Al2Np in Fd-3m, No. 227 was studied in LDA, where its near-Fermi-level density of states (DOS, window half-width ≈ 0.2 eV) equals 1.923 states/eV per atom, its spin polarisation of the electronic states near the Fermi level equals 64.52 % and its largest atomic spin magnetic moment equals 3.534 μ_B. Measurements on Al2Np (Fd-3m) find an ordered moment of 1.5 μB (polycrystal, for Np, neutron diffraction).
Within HSE, LaPd4Ga in Cmmm is found to have a near-Fermi-level density of states (DOS, window half-width ≈ 0.2 eV) of 0.238 states/eV per atom.
WV4 in I4/m was studied in MVS, where its near-Fermi-level density of states (DOS, window half-width ≈ 0.2 eV) equals 1.255 states/eV per atom.
AgAu5 in P-62m, No. 189 was studied in AM05, where its near-Fermi-level density of states (DOS, window half-width ≈ 0.2 eV) equals 0.289 states/eV per atom.
Within MS-PBEl, MoHfS3Te in P3m1, No. 156 (lattice fixed to that of HfZrS3Te) (remark: doubtful: the average over energy may be far from the value at the Fermi level itself, and can even change the other way) is found to have a near-Fermi-level density of states (DOS, window half-width ≈ 0.2 eV) of 0.573 states/eV per atom.
Ag3In2 in C2/m was studied in vdW-DF3-opt2, where its near-Fermi-level density of states (DOS, window half-width ≈ 0.2 eV) equals 0.297 states/eV per atom.
Within GGA-PBEsol, Hg2CdSe3 in F222, No. 22 (remark: doubtful: the k-mesh, or the interpolation on it, may be too coarse) is found to have a near-Fermi-level density of states (DOS, window half-width ≈ 0.2 eV) of 0.284 states/eV per atom.
Within TASK, BaCuGa3 in I4mm (+2.4% biaxial strain in the (001) plane, other dimensions held) is found to have a near-Fermi-level density of states (DOS, window half-width ≈ 0.2 eV) of 0.372 states/eV per atom.